With PBE+rVV10L, we obtain for Ag (Im-3m) (remark: doubtful) a density of states within about 0.2 eV of the Fermi level of 0.287 states/eV per atom.
Calculations on AlGa₂P₂As (P3m1) (-1.2% (0001) biaxial strain) with PBE yield a strain normal to the (0001) plane of 0.543 %.
With PBEsol, we obtain for rock-salt RbCl (Fm-3m) (-3% biaxial strain in the (001) plane) a volume of 33.2 Å³/atom. When unstrained RbCl (Fm-3m) is measured, the volume is 35.63 Å³/atom (diffraction).
Calculations on FeReAs (P6̄2m) (same cell size and shape as MnFeAs) with PBE yield a net magnetic moment of 0.63 μB/atom.
Calculations on 3R-WS₂ with optB88-vdW (remark: without LO-TO splitting) yield a highest zone-center phonon frequency of 420 cm-1. As measured, WS2 (P63/mmc) has a highest zone-centre phonon of 438 cm⁻¹ (at 300 K, by infrared reflectance, on a pressed pellet).
Calculations on SnO (Pmn2₁) (uniaxial [001] strain of +2%) with PBE+D3(BJ) yield a hole mass (harmonic mean over directions) of 0.878 m_e.
Calculations on MnCdTe₂ (Cm) (uniaxial [100] strain of +1.5%) with PBE+U yield a net magnetic moment of 0.00 μB/atom.
Calculations on TaBaNO₂ (P4/mmm) with PBEsol yield a volume of 13.6 Å³/atom.